Simulation summary

[HSEsol] Li3BaMg2Sb3 in P-4m2: theoretical smallest valence-to-conduction band separation at the same k-point = 0.91 eV, ρ_calc = 4.30 g cm⁻³, formation energy with respect to competing phases = 52 meV atom⁻¹
[DFT-r2SCAN] TlI in I4/m: atomic volume = 55 Å³/atom [lab value: TlI (Pm-3m): volume 36.99 Å³/atom (diffraction)]
[r²SCAN+rVV10] Ra2BiI in I41/amd: ΔH_f = -1.5 eV/atom
[DFT-PBE] NaMnP in P4/nmm: atomic volume = 18 Å³/atom
[PBE0 with 33% exact exchange] AgCoF₃ in R-3c, no. 167, share: 33: PBE0 bandgap (33% HF exchange) = 4.86 eV
[r²SCAN+U] CrO₂ in P4₁2₁2, no. 92 (remark: the magnetic order is undecided): magnetization M = 0.7 Bohr magnetons per atom [lab value: CrO2 (rutile, P42/mnm): saturation moment per atom 0.67 μB (magnetization)]
[RPBE against the same mixture] ZrSiSb in P4/nmm, no. 129, compare: mixture: RPBE reaction energy for formation from the competing phases = 48 meV atom⁻¹
[DFT-r2SCAN] Co₅H in P-1, no. 2: ΔH_f = 0.0 eV/atom
[DFT-r2SCAN] Ho₂NiPt₇ in I4/mmm, no. 139: O₂ uptake by weight in the first reaction step = 0.5 %
[DFT-r2SCAN] SrPt2ZnGa in I4mm: atomic volume = 20 Å³/atom
[DD-r²SCANH with spin-orbit coupling] SrInGaO₄ in Pnma, no. 62: difference between the lowest direct and fundamental band gaps (E_dir − E_g) in DD-r2SCANH = 0.03 eV
[DFT-r2SCAN] U₅Co₆B₂ in P6/mmm, no. 191: magnetization M = 0.2 Bohr magnetons per atom